{"formula": "C2H6Zn", "sg": "P21/c", "case": "at 1.5 GPa", "xc": "r²SCAN+D3(BJ)", "volume [Å^3/atom]": 8}
{"formula": "Al2BrClS2", "sg": "Cm", "case": "+1.2% biaxial strain parallel to (010)", "xc": "HSE06+D3", "remark": "without LO-TO splitting", "highest Γ-point phonon frequency [cm⁻¹]": 574}
{"formula": "HfN2Zr", "sg": "P-6m2", "xc": "DFT-PBEsol", "volume [Å^3/atom]": 12}
{"formula": "Al3InAsBi3", "sg": "Pmm2", "xc": "SevenNet-l3i5 (machine-learned potential)", "volume [Å^3/atom]": 33}
{"formula": "Al3As2Sb", "sg": "P3m1", "xc": "DFT (LDA)", "second-order elastic constant C13 [GPa]": 33.99, "second-order elastic constant C33 [GPa]": 134.4, "second-order elastic constant C44 [GPa]": 33.70, "Poisson's ratio (Voigt–Reuss–Hill average)": 0.258, "empirical-model Hv [GPa]": 5.789, "vL (polycrystal) [km s⁻¹]": 5.412}
{"formula": "Ag2O5Sc2Se2Sr3", "sg": "I4/mmm", "xc": "DFT-r2SCAN", "formation energy [eV per atom]": -2.6}
{"formula": "caesium nitrite (CsNO2)", "sg": "Imm2", "xc": "SevenNet-0 (machine-learned potential)", "remark": "doubtful: the cell is unstable against strain in DFT", "incompressibility [GPa]": 15}
{"formula": "IKO6Pt", "sg": "P312", "case": "(11-20) biaxial strain, ε∥ = +1.5%, ε⊥ = 0", "xc": "r²SCAN0", "calculated VBM–CBM gap [eV]": 4.8}
{"formula": "Ru4NiPdAl4", "sg": "Amm2", "case": "-1.5% uniaxial strain along [001], other dimensions held", "xc": "DFT-r2SCAN", "density of states within about 0.2 eV of the Fermi energy [states/eV per atom]": 0.975, "ΔE vs. the undeformed cell [meV atom⁻¹]": 2.615, "uniaxial stress (+ tensile, − compressive) [GPa]": -4.420}
{"formula": "MoNb2Ti", "sg": "F-43m", "case": "fixed Nb2WMo cell", "xc": "SCAN", "density of states within about 0.2 eV of the Fermi energy [states/eV per atom]": 1.443, "mean carrier speed at the Fermi energy [10⁵ m/s]": 4.569}
{"formula": "AlO6Sr2V", "sg": "Fm-3m", "xc": "DFT-PBEsol", "Poisson's ratio (Voigt–Reuss–Hill average)": 0.236, "vL (polycrystal) [km s⁻¹]": 8.042, "S-wave velocity of the polycrystalline material [km s⁻¹]": 4.730, "Debye temperature (elastic) [K]": 705.0}
{"formula": "chalcopyrite BeP2Si", "xc": "DFT-PBEsol", "second-order elastic constant C33 [GPa]": 170.9, "second-order elastic constant C44 [GPa]": 85.90, "Poisson's ratio (Voigt–Reuss–Hill average)": 0.210, "vL (polycrystal) [km s⁻¹]": 8.777, "S-wave velocity of the polycrystalline material [km s⁻¹]": 5.317, "Debye temperature (elastic) [K]": 687.2}
{"formula": "CoIO6Sr", "sg": "P312", "xc": "DFT-r2SCAN", "formation energy [eV per atom]": -1.4}
{"formula": "Pd5Ti3", "sg": "P4/mmm", "case": "(001) biaxial strain, ε∥ = +3%, ε⊥ = 0", "xc": "MACE-MPA-0 (machine-learned potential)", "wavenumber of the lowest-lying optical phonon at the Brillouin zone centre (negative if imaginary) [cm⁻¹]": 53.09}
{"formula": "La2OTe2", "sg": "Ibam", "xc": "MACE-MPA-0 (machine-learned potential)", "Voigt–Reuss–Hill shear modulus [GPa]": 20.42, "VRH-averaged elastic modulus E [GPa]": 54.62, "Poisson's ratio (Voigt–Reuss–Hill average)": 0.338, "vL (polycrystal) [km s⁻¹]": 3.594, "S-wave velocity of the polycrystalline material [km s⁻¹]": 1.779, "Debye temperature (elastic) [K]": 195.2}
{"formula": "Ba3Ca", "sg": "P-6m2", "xc": "DFT (LDA)", "volume [Å^3/atom]": 49}
{"formula": "CuSr", "sg": "R-3m", "case": "-3% [0001] uniaxial strain, lateral dimensions fixed", "xc": "PBEsol+D3(BJ)", "density of states within about 0.2 eV of the Fermi energy [states/eV per atom]": 0.563, "mean carrier speed at the Fermi energy [10⁵ m/s]": 4.780}
{"formula": "AuHfSc2", "sg": "P4/mmm", "xc": "DFT-PBEsol", "density of states within about 0.2 eV of the Fermi energy [states/eV per atom]": 0.973, "mean carrier speed at the Fermi energy [10⁵ m/s]": 3.072, "Voigt–Reuss–Hill shear modulus [GPa]": 37.38, "VRH-averaged elastic modulus E [GPa]": 98.89, "second-order elastic constant C11 [GPa]": 149.9, "second-order elastic constant C12 [GPa]": 51.23}
{"formula": "monoclinic disilver carbonate", "case": "under an applied pressure of 7.5 GPa", "xc": "DFT-r2SCAN", "cell parameter a [angstrom]": 2.982, "lattice parameter b [angstrom]": 9.460, "c [angstrom]": 4.781, "density [g/cm³]": 6.792, "mean NN distance [angstrom]": 1.597, "shortest C–neighbor distance in the first coordination shell [angstrom]": 1.276, "experiment": "Ag2CO3 (P21/m): a = 4.852, b = 9.549, c = 3.254 Å (295 K, synchrotron X-ray powder diffraction, on the paper's own axes); Ag2CO3 (P21/m) at ambient pressure: density = 6.08 g/cm³ (298 K)"}
{"formula": "Bi3F4O4Sb", "sg": "Cm", "xc": "rVV10", "remark": "doubtful", "hole effective mass (harmonic mean over directions) [mₑ]": 6.952}
{"formula": "rutile vanadium(IV) oxide", "case": "+1.5% biaxial strain parallel to (110)", "xc": "DFT-PBEsol", "wavenumber of the lowest-lying optical phonon at the Brillouin zone centre (negative if imaginary) [cm⁻¹]": -279.9}
{"formula": "Ag3LaSi2", "sg": "Cmmm", "xc": "HISS+SOC", "calculated VBM–CBM gap [eV]": 0.0}
{"formula": "LuOPZn", "sg": "R-3m", "xc": "PET-OMat-S (machine-learned potential)", "remark": "without LO-TO splitting", "highest Γ-point phonon frequency [cm⁻¹]": 479}
{"formula": "AsNbTi", "sg": "P4/nmm", "case": "fixed ScNbAs cell", "xc": "DFT-PBEsol", "density of states within about 0.2 eV of the Fermi energy [states/eV per atom]": 0.769, "free-carrier plasma energy averaged over all directions [eV]": 3.635, "in-plane Drude plasma frequency [eV]": 4.091, "Drude ħω_p (c-axis component) [eV]": 2.480, "directionally averaged resistivity–mean free path product [10⁻¹⁶ Ω m²]": 15.01, "(ρλ)_ab [10⁻¹⁶ Ω m²]": 12.94}
{"formula": "ClF6Rb", "sg": "R-3m", "xc": "TM", "remark": "doubtful", "electron band mass [mₑ]": 2.44}
{"formula": "BaSr2PbSb2O", "sg": "I4mm", "xc": "DFT-r2SCAN", "electron band mass [mₑ]": 0.46}
{"formula": "F6HfHg", "sg": "R-3", "xc": "DD-RSH-CAM", "calculated direct band gap [eV]": 10.65}
{"formula": "I4NbZn", "sg": "C2/m", "xc": "r²SCAN+D3(BJ)", "density of states within about 0.2 eV of the Fermi energy [states/eV per atom]": 0.739}
{"formula": "Al2CuLiS4", "sg": "I-4", "xc": "DFT-HSE06", "calculated direct band gap [eV]": 3.624}
{"formula": "Hg4SSe3", "sg": "R-3m", "xc": "PET-OMat-S (machine-learned potential)", "remark": "without LO-TO splitting", "highest Γ-point phonon frequency [cm⁻¹]": 154}
{"formula": "D019 Ni3Sn", "case": "+0.8% biaxial strain parallel to (10-10)", "xc": "DFT-r2SCAN", "volume [Å^3/atom]": 13, "experiment": "unstrained Ni3Sn (P63/mmc): volume = 12.89 Å³/atom (diffraction)"}
{"formula": "AgAlSe4Si", "sg": "I-4", "xc": "DFT (LDA)", "formation energy [eV per atom]": -0.5}